Simulation summary

EAM (force field) predicts that orthorhombic TaCu2Pd (space group Pmmn, no. 59) has an elastic Debye temperature θD of 246.1 K.
In experiments on Sr3SiO (Pnma), the volume is 25.54 Å³/atom (diffraction). PBEsol0 gives cubic antiperovskite Sr3SiO (space group Pm-3m) a mean atomic volume of 25 Å^3/atom.
DFT-HSE06 predicts that tetragonal Fe3Pd2Pt2Ni (space group I4mm, no. 107) (SL with (m, n) = (1, 1)) (remark: doubtful: it includes the strain energy of another functional's geometry) has a formation energy of -0.4 eV atom⁻¹.
GAM gives orthorhombic Pt5Ru (space group Cmmm, no. 65) a theoretical band gap of 0.0 eV.
SevenNet-l3i5 (machine-learned potential) gives tetragonal Ti2Pt2CuPdAu2 (space group P-4m2, no. 115) (SL with (m, n) = (2, 2)) a formation energy of -0.6 eV atom⁻¹.
DFT-r2SCAN predicts that triclinic Ni4AlGaSi2Ge4 (space group P1, no. 1) (SL with (m, n) = (1, 1)) has a ρ_calc of 6.754 g/cm3, a mean NN distance of 2.416 angstrom, a lattice parameter a of 5.604 angstrom, a length of lattice vector b of 5.610 angstrom, a unit-cell parameter c of 5.998 angstrom and a mean Al–neighbor distance (10 nearest neighbors) of 2.646 angstrom.
AM05 predicts that tetragonal MgAgAs (space group P4/nmm, no. 129) (remark: doubtful: it includes the strain energy of another functional's geometry) has a formation energy of -0.3 eV atom⁻¹.
SevenNet-0 (machine-learned potential) gives hexagonal Ni2C (space group P6_3/mmc, no. 194) a mean atomic volume of 9 Å^3/atom.
HSEsol predicts that monoclinic Tl2Al2P2SbAs (space group Pm, no. 6) (SL with (m, n) = (2, 2)) has a theoretical band gap of 0.0 eV.
PET-OMAD-S (machine-learned potential) predicts that rhombohedral Ta4Nb2Mo3W3 (space group R-3m, no. 166) (SL with (m, n) = (1, 1)) has a Hill-averaged shear modulus GH of 71.40 GPa, an E_VRH of 193.7 GPa, a C11 of 335.7 GPa, a C12 of 184.3 GPa, a C13 of 166.6 GPa and a C33 of 316.7 GPa.
DFT-PBEsol predicts that tetragonal La2PdPtGa2N2 (space group P-4m2, no. 115) (SL with (m, n) = (1, 1)) has a DOS within ~0.4 eV of EF of 0.330 states/eV per atom.